First-principles data

Compound	Space group	Case	Functional	Remark	Result	expt.
As2S3 (arsenious sulfide)	P-1	-1% biaxial strain in the (001) plane	rev-vdW-DF2	-	volume 24 Å³/atom	unstrained As2S3 (P-1): volume 24.42 Å³/atom (diffraction)
ZrV2Se4Te2	P3m1	-	r²SCAN+rVV10	-	formation energy -0.9 eV/atom	-
Nb15Mn	Cmmm	-	r2SCAN meta-GGA	-	volume 17 Å³/atom	-
LaYbSe2S	Cmc2_1	+2.25% uniaxial strain along [010]	HSE06 hybrid DFT	-	volume 26 Å³/atom	-
ZnTiGa2	P4/mmm	on the lattice of MgTiGa2	HSE06 hybrid DFT	-	bulk modulus 78 GPa	-
NbIr2Al	Fm-3m	-	r2SCAN meta-GGA	-	lattice constant a 6.250 Å; density 13.72 g/cm³; mean distance to the nearest neighbour 2.707 Å	-
ZrS5	Cmcm	-	MACE-MPA-0+D3(BJ) (machine-learned potential)	without LO-TO splitting	highest zone-center phonon 518 cm-1	-
NbIr2Al5	I4/mmm	on the lattice of NbNi2Al5	GGA-PBEsol	-	elastic constant C33 323.7 GPa; elastic constant C44 141.3 GPa; Poisson's ratio (Hill average) 0.258; longitudinal speed of sound in a polycrystal 6.591 km/s; transverse speed of sound in a polycrystal 3.762 km/s; elastic Debye temperature 519.7 K	-